r2SCAN+U gives cubic CsVF3 a maximum sphere-projected spin moment of 2.32 μB.

r²SCAN predicts that C3 Cs1 N3 Ni1 S3 (space group P21/c, no. 14) has a maximum sphere-projected spin moment of 1.57 μB, a mean spin-splitting energy over the uppermost 1 eV of the occupied bands of 0.005 eV, an average spin splitting in the lowest 1 eV of unoccupied states of 0.00 eV and an energy difference E_non-AM − E_AM between the most stable non-altermagnetic and altermagnetic orders of 0.2 meV per magnetic atom.

r²SCAN predicts that Al1 Pd5 V1 (space group P4/mmm, no. 123) has a maximum sphere-projected spin moment of 1.66 μB.

r²SCAN predicts that B4 Re1 U1 (space group Cmmm, no. 65) has a maximum sphere-projected spin moment of 1.32 μB.

r²SCAN gives O11 P3 Ru1 Si1 (space group R-3c, no. 167) a maximum sphere-projected spin moment of 0.65 μB, a mean spin-splitting energy over the uppermost 1 eV of the occupied bands of 0.001 eV, an average spin splitting in the lowest 1 eV of unoccupied states of 0.00 eV and an energy difference E_non-AM − E_AM between the most stable non-altermagnetic and altermagnetic orders of 0.1 meV per magnetic atom. In experiments on O11 P3 Ru1 Si1 (R-3c), the ordered moment is 0.35 μB (for Ru, at 0.08 K, by neutron diffraction, on a powder).

r²SCAN predicts that Se4 Ti1 V2 (space group Fdd2, no. 43) has a maximum sphere-projected spin moment of 2.18 μB, a mean spin-splitting energy over the uppermost 1 eV of the occupied bands of 0.041 eV, an average spin splitting in the lowest 1 eV of unoccupied states of 0.045 eV and an energy difference E_non-AM − E_AM between the most stable non-altermagnetic and altermagnetic orders of -1.9 meV per magnetic atom.

r2SCAN+U gives Co1 K2 O10 P2 W1 (space group P41212, no. 92) a maximum sphere-projected spin moment of 2.62 μB, a mean spin-splitting energy over the uppermost 1 eV of the occupied bands of 0.006 eV, an average spin splitting in the lowest 1 eV of unoccupied states of 0.007 eV and an energy difference E_non-AM − E_AM between the most stable non-altermagnetic and altermagnetic orders of 0.0 meV per magnetic atom.

r²SCAN gives Ti3TaPd2 (space group P4/mmm) a maximum sphere-projected spin moment of 0.78 μB.

r2SCAN+U predicts that Ba1 In1 O6 Sr1 W1 (space group C2/c, no. 15) has a maximum sphere-projected spin moment of 0.42 μB, a mean spin-splitting energy over the uppermost 1 eV of the occupied bands of 0.006 eV and an average spin splitting in the lowest 1 eV of unoccupied states of 0.013 eV.

r2SCAN+U gives Bi1 Ni4 O8 (space group R-3, no. 148) a maximum sphere-projected spin moment of 1.64 μB.

r2SCAN+U predicts that F4 Ni1 Rh1 (space group P-1, no. 2) has a maximum sphere-projected spin moment of 1.72 μB.

r²SCAN predicts that Sc4Co5Al (space group P4/mmm) has a maximum sphere-projected spin moment of 1.12 μB.

r2SCAN+U gives Ca1 O8 Ti4 (space group P-1, no. 2) a maximum sphere-projected spin moment of 0.65 μB and an energy difference E_non-AM − E_AM between the most stable non-altermagnetic and altermagnetic orders of -8.4 meV per magnetic atom.

r2SCAN+rVV10 predicts that Fe1 Ni2 Te6 (space group C2/m, no. 12) has a maximum sphere-projected spin moment of 1.70 μB.

r2SCAN+rVV10 predicts that Al2 Mn1 Te4 (space group I-42m, no. 121) has a maximum sphere-projected spin moment of 4.35 μB.

r²SCAN gives F1 Mn1 P1 Sr1 (space group P4/nmm, no. 129) a maximum sphere-projected spin moment of 3.74 μB.